Lattice constant c, by material and method

LaCuGa3 (I4mm). Calculations give 10.39 Å with DFT (r2SCAN) and 10.29 Å with DFT (PBEsol). In the lab it is 10.448 Å (293 K, diffraction).

Pd2As (P-62m). Calculations give 3.645 Å with DFT (r2SCAN). Measurements give 3.583 Å (β, Fe2P type (C22), X-ray powder diffraction), 3.57 Å (C22, quenched) and 3.6 Å (β, Fe2P type (C22)).

CeCoGe3 (I4mm). Calculations give 9.692 Å with DFT (r2SCAN) and 9.633 Å with DFT (PBEsol). Measurements give 9.835 Å (tetragonal BaNiSn3 type, 300 K, powder X-ray diffraction).

Co4Hf4Si7 (I4/mmm). Calculations give 4.988 Å with DFT (PBEsol) and 5.043 Å with DFT (PBE). Measurements give 5.02 Å (Co4Zr4Ge7 type).

ζ-Ta4C3 (R-3m). Calculations give 30.46 Å with PBE+D3(BJ), 30.44 Å with DFT (PBEsol) and 30.3 Å with DFT (r2SCAN). Measurements give 30 Å (laitakarite type).

Li2Pd (P6/mmm). Calculations give 2.674 Å with DFT (PBEsol). Experiment gives 2.724 Å (diffraction) and 2.733 Å (powder X-ray diffraction).

wurtzite GaN (P63mc). Calculations give 5.185 Å with DFT (PBEsol), 5.178 Å with hybrid DFT (HSE06) and 5.143 Å with DFT (LDA). Measurements give 5.189 Å.

YbCd2Sb2 (P-3m1). Calculations give 7.488 Å with DFT (r2SCAN). Experiment gives 7.566 Å (single crystal, single-crystal X-ray diffraction).

Sn2SO5 (P-421c). Calculations give 8.982 Å with hybrid DFT (HSE06). Measurements give 8.931 Å (tetragonal, X-ray diffraction).

RbVBr3 (P63/mmc). Calculations give 6.451 Å with DFT (r2SCAN) and 6.534 Å with DFT (PBE). In the lab it is 6.28 Å (diffraction).

SrZnOS (P63mc). Calculations give 11.61 Å with DFT (r2SCAN). In the lab it is 11.619 Å (X-ray diffraction) and 11.614 Å (powder diffraction refinement).

3R-AgCoO2. Calculations give 18.73 Å with DFT (PBE). Experiment gives 18.336 Å (3-layer polytype, powder).

Y7Rh3 (P63mc). Calculations give 6.234 Å with DFT (r2SCAN). In the lab it is 6.19 Å (Th7Fe3 type) and 6.196 Å (D10/2 (Th7Fe3 type)).

C6F15P (R-3). Calculations give 10.72 Å with HSE06+D3. Experiment gives 10.811 Å (100 K, diffraction).

Se (R-3). Calculations give 4.481 Å with r2SCAN+D3(BJ). In the lab it is 4.429 Å (rhombohedral Se6 (cyclohexaselenium), 293 K, X-ray diffraction), 4.47 Å (rhombohedral, X-ray diffraction) and 4.43 Å (rhombohedral).

rutile CoF2. Calculations give 2.789 Å with DFT (LDA), 3.186 Å with DFT (r2SCAN) and 3.187 Å with hybrid DFT (HSE06). In the lab it is 3.177 Å (rutile).